Formula  Symmetry  System  Functional  Remark  Result  measured
Ag₂Al  Pnma, no. 62  -  GGA-PBEsol  -  density of electronic states g(E) within roughly 0.4 eV on either side of the Fermi level 0.253 states/eV per atom  -
RhCuAl  Fmmm, no. 69  -  GGA-PBEsol  -  E_f -0.27 eV/atom  -
Zr₂PdAu₃Al₂  P3m1, no. 156  -  MACE-MPA-0 (machine-learned potential)  -  E_f -0.64 eV/atom  -
Y2Si2O7  P21/m  -0.5% biaxial strain in the (010) plane  MACE-MPA-0 (machine-learned potential)  -  cell volume per atom 13.3 Å³ per atom  unstrained Y2Si2O7 (P21/m): volume = 12.79 Å³/atom (diffraction)
Tl₂TeCl₄Br₂  I4/mmm, no. 139  -  PET-OMAD-S (machine-learned potential)  -  frequency of the lowest Γ-point optical mode (negative values denote imaginary frequencies) -52.25 1/cm  -
CsLiSe  Cmcm, no. 63  -  r²SCAN  -  cell volume per atom 39.0 Å³ per atom  -
CoPt₅Zn₄  P4/mmm, no. 123  (001)-plane biaxial strain: -0.5%  r²SCAN+rVV10  -  net magnetization 0.25 Bohr magnetons per atom  -
ZnGa₃AsTe₄  P1, no. 1  -  GGA-PBEsol  -  E_f -0.31 eV/atom  -
Lu₈Fe₂InGa₅  I4/mmm, no. 139  -  r²SCAN  -  ρ_calc 10.09 g/cc; mean distance to the closest neighbouring atom 2.948 Å; lattice parameter a 4.781 Å; c-axis length 28.43 Å; average first-shell bond length around the Lu site 3.148 Å  -
C₇H₄F₂Se  P2₁/m, no. 11  -  r²SCAN+D3(BJ)-ATM  -  cell volume per atom 13.6 Å³ per atom  -
Mg₃CdZn₂Se₆  Cm, no. 8  at the lattice parameters of Mg₃CdZn₂S₆  HSE  -  theoretical lowest direct band-gap energy E_dir 3.309 eV  -
Zr₈C₄N  P4̄m2, no. 115  -  SevenNet-l3i5 (machine-learned potential)  without LO-TO splitting  highest optical phonon frequency at Γ 547 1/cm  -